{"compound": "AgAlTe2", "space_group": "P-4m2", "method": "r2SCAN+rVV10", "volume [A^3/atom]": 30.2, "lab value": "AgAlTe2 (I-42d): volume 29.31 Å³/atom (diffraction)"}
{"compound": "ZnB12N2", "space_group": "R-3m, no. 166", "method": "r²SCAN", "volume [A^3/atom]": 7.5}
{"compound": "Nd4O5Te", "space_group": "P-3m1, no. 164", "method": "HSE", "volume [A^3/atom]": 18.1}
{"compound": "ordered Sn0.5Si0.5O2", "space_group": "I41/amd, no. 141", "method": "r²SCAN", "volume [A^3/atom]": 10.6}
{"compound": "Sc2Te3 (scandium telluride)", "space_group": "Fddd, no. 70", "method": "r2SCAN+rVV10", "volume [A^3/atom]": 29.7, "lab value": "volume 29.41 Å³/atom (298 K, diffraction)"}
{"compound": "La4YAu2Bi intermetallic", "space_group": "I4/mcm, no. 140", "method": "r2SCAN+rVV10", "volume [A^3/atom]": 30.1}
{"compound": "Sc2Zr2GeS8", "space_group": "C2/m, no. 12", "method": "r²SCAN", "volume [A^3/atom]": 22.9}
{"compound": "Ca5Ta4O15 (calcium tantalum oxide)", "space_group": "P321, no. 150", "method": "r²SCAN", "volume [A^3/atom]": 12.5}
{"compound": "HoPaO4 (holmium protactinium oxide)", "space_group": "I41/amd, no. 141", "method": "HSE", "volume [A^3/atom]": 12.6}
{"compound": "Co3Ni2Pt intermetallic", "space_group": "C2, no. 5", "method": "r²SCAN", "volume [A^3/atom]": 11.6}
{"compound": "MnFe4NiAl4 intermetallic", "space_group": "R3m, no. 160", "method": "r²SCAN", "volume [A^3/atom]": 12.3}
{"compound": "Pb17BiTi6O36 (lead bismuth titanium oxide)", "space_group": "P1, no. 1", "method": "r2SCAN+rVV10", "volume [A^3/atom]": 15.7}
{"compound": "Ti3Pd2AuBN2", "space_group": "P-3m1, no. 164", "method": "r²SCAN", "volume [A^3/atom]": 11.9}
{"compound": "Mg4As2Te", "space_group": "P63/mmc, no. 194", "method": "HSE06+D3", "volume [A^3/atom]": 21.3}
{"compound": "PdRhTe4 (palladium rhodium telluride)", "space_group": "P21/c, no. 14", "method": "r2SCAN+rVV10", "volume [A^3/atom]": 23.5}
{"compound": "SrLaHf2N4 (strontium lanthanum hafnium nitride)", "space_group": "R-3m, no. 166", "method": "r²SCAN", "volume [A^3/atom]": 14.3}
{"compound": "VCr2C2H", "space_group": "P-3m1, no. 164", "method": "r²SCAN", "volume [A^3/atom]": 8.5}
{"compound": "RbZn2VMoO8", "space_group": "P-1, no. 2", "method": "r²SCAN", "volume [A^3/atom]": 14.7}
{"compound": "Hg3Nb13N12 (mercury niobium nitride)", "space_group": "P-6m2, no. 187", "method": "r²SCAN", "volume [A^3/atom]": 12.2}
{"compound": "RhBO3", "space_group": "R-3c, no. 167", "method": "r²SCAN", "volume [A^3/atom]": 9.0}
{"compound": "Cu24AsSe6S5", "space_group": "P1, no. 1", "method": "GGA-PBEsol", "volume [A^3/atom]": 15.4}
{"compound": "La2Pd3Ga5 intermetallic", "space_group": "Ibam, no. 72", "method": "r²SCAN", "volume [A^3/atom]": 19.5}
{"compound": "RaRh2P4 (radium rhodium phosphide)", "space_group": "I4/mmm, no. 139", "method": "r²SCAN", "volume [A^3/atom]": 19.4}
{"compound": "NdBe2BN3H", "space_group": "P-62c", "method": "r²SCAN", "volume [A^3/atom]": 9.8}